Comparing methods with experiment: volume

### Sr2Cu2CoO2S2 (I4/mmm)
| source | value | notes |
|---|---|---|
| GGA-PBEsol | 14.9 Å³/atom | calculated |
| r²SCAN | 15.69 Å³/atom | calculated |
| vdW-DF | 16.77 Å³/atom | calculated |
| HSE | 15.74 Å³/atom | calculated |
| r2SCAN+rVV10 | 15.31 Å³/atom | calculated |
| measured | 15.68 Å³/atom | diffraction |

### NaAg(NO2)2 (Fdd2)
| source | value | notes |
|---|---|---|
| GGA-PBEsol | 13.97 Å³/atom | calculated |
| r²SCAN | 13.72 Å³/atom | calculated |
| measured | 14.39 Å³/atom | diffraction |

### Rb2Pd3US6 (Fmmm)
| source | value | notes |
|---|---|---|
| r²SCAN | 25.42 Å³/atom | calculated |
| measured | 24.53 Å³/atom | 100 K, diffraction |

### Bi2(SeO4)(TeO3)2 (C2/c)
| source | value | notes |
|---|---|---|
| r2SCAN+rVV10 | 14.99 Å³/atom | calculated |
| r²SCAN | 15.56 Å³/atom | calculated |
| measured | 14.83 Å³/atom | 173 K, diffraction |

### C12H7Cl3 (Cc)
| source | value | notes |
|---|---|---|
| r2SCAN+rVV10 | 11.59 Å³/atom | calculated |
| measured | 12.11 Å³/atom | 173 K, diffraction |

### carlfriesite (CaTe3O8)
| source | value | notes |
|---|---|---|
| r2SCAN+rVV10 | 13.17 Å³/atom | calculated |
| HSE | 13.64 Å³/atom | calculated |
| r²SCAN | 13.48 Å³/atom | calculated |
| measured | 13.37 Å³/atom | diffraction |

### NaLi3GeO4 (I41/a)
| source | value | notes |
|---|---|---|
| r²SCAN | 10.72 Å³/atom | calculated |
| measured | 10.90 Å³/atom | 293 K, diffraction |

### C3H11IN2 (P21/c)
| source | value | notes |
|---|---|---|
| r2SCAN+rVV10 | 9.87 Å³/atom | calculated |
| measured | 10.55 Å³/atom | 100 K, diffraction |

### C4H3F2N (Pbca)
| source | value | notes |
|---|---|---|
| PET-OMat-S+D3(BJ) (machine-learned potential) | 11.06 Å³/atom | calculated |
| rVV10 | 10.02 Å³/atom | calculated |
| LDA | 9.175 Å³/atom | calculated |
| vdW-DF3-opt1 | 9.724 Å³/atom | calculated |
| measured | 10.40 Å³/atom | 120 K, diffraction |

### MoNiP (P-62m)
| source | value | notes |
|---|---|---|
| MACE-MPA-0 (machine-learned potential) | 11.99 Å³/atom | calculated |
| GGA-PBEsol | 11.98 Å³/atom | calculated |
| GGA-PBE | 12.35 Å³/atom | calculated |
| BEEF-vdW | 12.4 Å³/atom | calculated |
| HSE | 11.96 Å³/atom | calculated |
| measured | 12.24 Å³/atom | diffraction |

### NaCrGe2O6 (C2/c)
| source | value | notes |
|---|---|---|
| r²SCAN | 11.42 Å³/atom | calculated |
| r2SCAN+rVV10 | 11.24 Å³/atom | calculated |
| GGA-PBE | 11.9 Å³/atom | calculated |
| PBE+U | 12.02 Å³/atom | calculated |
| r2SCAN+U | 11.43 Å³/atom | calculated |
| measured | 11.41 Å³/atom | 295 K, diffraction |

### C8H16Au2N8Pt (P-1)
| source | value | notes |
|---|---|---|
| r2SCAN+rVV10 | 10.35 Å³/atom | calculated |
| measured | 10.82 Å³/atom | 90 K, diffraction |

### C8H2Cl5N (P21/m)
| source | value | notes |
|---|---|---|
| r2SCAN+rVV10 | 15.59 Å³/atom | calculated |
| measured | 16.51 Å³/atom | 299 K, diffraction |

### La21Fe8Sn7C12 (Fm-3m)
| source | value | notes |
|---|---|---|
| r²SCAN | 23.62 Å³/atom | calculated |
| measured | 23.84 Å³/atom | 293 K, diffraction |

### Cs2Re2S5 (R-3c)
| source | value | notes |
|---|---|---|
| rev-vdW-DF2 | 28.85 Å³/atom | calculated |
| r2SCAN+rVV10 | 28.68 Å³/atom | calculated |
| measured | 29.16 Å³/atom | diffraction |

### Nd2Ni5B4 (C2/m)
| source | value | notes |
|---|---|---|
| GGA-PBE | 12.47 Å³/atom | calculated |
| r²SCAN | 12.32 Å³/atom | calculated |
| measured | 12.45 Å³/atom | diffraction |